Calculated properties

| Compound | Space group | System | Theory | Remark | Result | measured |
|---|---|---|---|---|---|---|
| MgMoTeO6 | P21212 | - | r²SCAN+rVV10 | - | heat of formation -2.05 eV per atom | - |
| Ca10O25V6 | #174 | - | r²SCAN+rVV10 | - | self-trapping energy of the hole polaron 0.91 eV; position of the hole polaron level relative to the valence band edge 1.79 eV | - |
| C3HfNTi3(101) | #6 | - | DFT-r2SCAN | on the HfTi3C2N2 side of (101), with the saddle 0.14 eV below the gas | r2SCAN activation energy for NH3 dissociation from the gas phase 0.00 eV | - |
| Al3N16W8(0001) | #166 | - | DFT-r2SCAN | - | work function φ 7.15 eV | - |
| π-SeSn | #198 | - | DFT-HSE06 | - | computed minimum vertical gap between the valence and conduction bands 1.63 eV; computed band gap including spin-orbit coupling 1.55 eV | SeSn (cubic pi-SnS type, 64 atoms per cell, P213): band gap 1.28 eV (nanostructure, UV-vis-NIR absorption); SeSn (orthorhombic, Pnma): smallest direct gap 1.2 eV (300 K) |
| H2N3Zr2(0001) | #166 | - | r²SCAN+D4 | - | work function φ 2.39 eV | - |
| Al4AsSb3 | #186 | - | r²SCAN+rVV10 | - | atomic volume 27.5 Å^3/atom | - |
| Bi2NiO4 | #135 | - | DFT-r2SCAN | - | atomic volume 15.8 Å^3/atom | - |
| SiTa2(310) | #140 | - | DFT-r2SCAN | - | surface energy per unit area 3.08 J/m² | - |
| CLa2N2O2(100) | #64 | - | DFT-r2SCAN | - | ionization energy (IE) calculated with a semilocal XC functional 6.63 eV; electron affinity (semilocal DFT) 2.68 eV | - |
| B2MgNi2O6 | #58 | neutral vacancy on the O sublattice (V_O) | r²SCAN+U | - | net magnetic moment of the vacancy supercell relative to the pristine supercell 2 μB | - |
| BaO4Zn3 | #40 | - | r²SCAN+rVV10 | - | heat of formation -1.92 eV per atom | - |
| C2NbTa | #194 | isolated Cu solute atom | DFT-r2SCAN | - | dilute heat of solution of Cu 3.13 eV; Cu dissolution enthalpy under solute-saturated conditions 3.13 eV; lattice volume change per dissolved copper atom 8.7 Å3; excess of the dissolution enthalpy at saturation over its element-referenced value 0.00 eV | - |
| MgIn2N2 | R-3m | interstitial H | DFT-r2SCAN | - | ΔV on adding one H atom 7.9 Å3; change in total magnetization of the cell upon insertion of one H atom 0.00 μB | - |
| As4Cu3La3 | #220 | elements: metals | r²SCAN+rVV10 | another defect is cheaper | E_form of the lowest-energy stoichiometric antisite pair 4.28 eV | - |
| Ca3O12W2Zn3 | #230 | - | DFT-r2SCAN | - | magnetic moment 0.00 Bohr magnetons per atom | - |